First-principles data

optB88-vdW predicts that HfNb3O8 [Pmmm] (remark: doubtful: it includes the strain energy of another functional's geometry) has a formation energy of -3.13 eV per atom.

PET-OMAD-S (machine-learned potential) gives CrMoO6 [P4mm] a volume of 13.6 Å³ per atom.

r2SCAN gives CdSnSi2O6 [C2/c] (+2.4% equibiaxial strain in (001)) (remark: doubtful) a hole mass (harmonic mean over directions) of 1.609 m_e.

PBEsol gives Ti5TaAl2C4 [P3m1] a density of states within about 0.4 eV of the Fermi level of 0.326 states/eV per atom.

PBE gives h-WO3 [P6/mmm] a volume of 15.1 Å³ per atom. In experiments on it, the volume is 14.99 Å³/atom (diffraction).

PBEsol predicts that Ti2HfCN2 [I4/mmm] has a density of states at the Fermi level of 0.385 states/eV per atom.

r2SCAN predicts that ZrWTi2C4 [R-3m] (+3% biaxial strain in the (0001) plane) has a volume of 11.3 Å³ per atom.

PET-OMat-S (machine-learned potential) predicts that WCr3Al2C2 [P3m1] has an elastic constant C44 of 110.6 GPa, a Poisson's ratio (Hill average) of 0.241, a longitudinal speed of sound in a polycrystal of 6.633 km/s, a transverse speed of sound in a polycrystal of 3.875 km/s and an elastic Debye temperature of 562.0 K.

PBEsol predicts that Mo4GaSe8 [F-43m] (-0.8% biaxial strain in the (001) plane) (remark: doubtful) has a density of states within about 0.4 eV of the Fermi level of 0.378 states/eV per atom.

PET-MAD-S 1.6 (machine-learned potential) gives SnGeSi8C10 [R3m] a volume of 11.1 Å³ per atom.

HSE06 predicts that zincblende SiGe (-2.25% equibiaxial strain in (001)) has a computed band gap of 0.88 eV. Experimentally, Si0.5Ge0.5 (alloy, amorphous) has an optical gap of 1.43 eV (film, hydrogenated a-Si,Ge:H, about 50 at.% Ge, magnetron sputtered, Tauc plot).

PBE predicts that Hf2ZrNb2N5 [R-3m] (+2% biaxial strain in the (0001) plane, other dimensions held) (remark: doubtful) has an energy relative to the unstrained cell of 16.82 meV/atom.

PBE predicts that In2PAs [P3m1] has a lowest optical phonon at the zone centre (negative if imaginary) of 43.65 cm⁻¹.

HSE06@PBE predicts that otavite (CdCO3) (biaxially strained by +4.5% in the (0001) plane, cell otherwise fixed) has a computed band gap of 3.99 eV.

PBE predicts that CrZrO3 [Pnma] (remark: not the ground state) has a net magnetic moment of 0.80 μB per atom.

PBEsol predicts that Au4Ag [C2/m] (uniaxial strain ∥ [010]: +1.5%) has a volume of 16.9 Å³ per atom.